Calculated properties

MgCdZn4O6 (P3m1) / GGA-PBE / mean atomic volume: 13.1 Å^3/atom
CuGa (P4/mmm) / PET-MAD-S 1.6 (machine-learned potential) / softest optical mode frequency at q = 0 (negative if unstable): 127.0 cm-1
ordered NiGe0.5Si0.5 (P21/m), uniaxially strained by -2.4% along [100] / CHGNet 0.3.0 (machine-learned potential) / mean atomic volume: 12.9 Å^3/atom
γ-AlH3, (010) in-plane biaxial strain of -3% / GGA-PBEsol / strain energy: 5.220 meV atom⁻¹ / average in-plane normal stress (+ tensile, − compressive): -2.999 GPa
Ba3Ti2ZrO9 (Cmmm), (001) in-plane biaxial strain of -2.4% / PET-OMat-S+D3(BJ) (machine-learned potential) / mean atomic volume: 13.1 Å^3/atom
2H-MoTe2 (P63/mmc), (0001) in-plane biaxial strain of -1% / HSE06@PBE / theoretical band gap: 1.15 eV [experiment: unstrained MoTe2 (2H, P63/mmc): band gap = 1.0 eV]
thortveitite-type In2Si2O7, uniaxially strained by -1.2% along [100] / PET-OMat-S (machine-learned potential) / mean atomic volume: 12.4 Å^3/atom [experiment: unstrained In2Si2O7 (C2/m): volume = 11.89 Å³/atom (300 K, diffraction)]
W3GeV5 (Fmm2) / GGA-PBE / mean atomic volume: 14.5 Å^3/atom